First-principles data

AgMoF4 (I41md) by r2SCAN+U -> atomic volume 15 Å³/atom
Bi5Br9F6 (P31m) by DFT (PBE) -> atomic volume 29 Å³/atom
CsTaF6 (R-3) by DFT (r2SCAN) -> atomic volume 18 Å³/atom
LiMgPdH6 (F-43m) by DFT (r2SCAN) -> atomic volume 8 Å³/atom
MgIr5Be2B2 (Cmmm) by DFT (r2SCAN) -> atomic volume 12 Å³/atom
SrLaCoMnO6 (Cm) by r2SCAN+U -> atomic volume 11 Å³/atom
UON (F-43m) by DFT (PBEsol) -> atomic volume 12 Å³/atom
LiPdH3 (Pm-3m) by DFT (r2SCAN) -> atomic volume 8 Å³/atom
β-Fe2O(PO4) by r2SCANh -> atomic volume 11 Å³/atom; vs lab value: volume 11.13 Å³/atom (17 K, diffraction)
Li4YScSi4 (P4/mmm) by DFT (PBE) -> atomic volume 17 Å³/atom
TiO2 (C2/m) by DFT (r2SCAN) -> atomic volume 13 Å³/atom; vs lab value: TiO2 (P42/mnm): volume 10.38 Å³/atom (diffraction)
K2Ag2F5 (P21/m) by DFT (r2SCAN) -> atomic volume 17 Å³/atom
Ta3BeB8 (Fmm2) by DFT (r2SCAN) -> atomic volume 9 Å³/atom
KGeP (P-43m) by DFT (r2SCAN) -> atomic volume 27 Å³/atom
NiMnFeO4 (Imma) by r2SCAN+U -> atomic volume 10 Å³/atom
GeH2Br2 (C2/c) by r2SCAN+D4 -> atomic volume 24 Å³/atom
RbMnF4 (P4/mmm) by r2SCAN+U -> atomic volume 16 Å³/atom; vs lab value: RbMnF4 (P21/c): volume 15.33 Å³/atom (293 K, diffraction)
TiGe2O6 (Pnnm) by DFT (r2SCAN) -> atomic volume 10 Å³/atom
LiFe2F5 (Fddd) by r2SCAN+U -> atomic volume 14 Å³/atom
ScTi2Rh4Sb (I4/mmm) by DFT (r2SCAN) -> atomic volume 16 Å³/atom
Ba2BiCoO6 (P42/mnm) by r2SCAN+U -> atomic volume 14 Å³/atom
RbNaZn2Sb2 (P-3m1) by DFT (r2SCAN) -> atomic volume 30 Å³/atom
Li2PtH4 (I4/mmm) by DFT (r2SCAN) -> atomic volume 10 Å³/atom
CaTa2O6 (C2/m), no spin by DFT (PBE) -> atomic volume 14 Å³/atom; vs lab value: CaTa2O6 (Pnma): volume 12.41 Å³/atom (diffraction)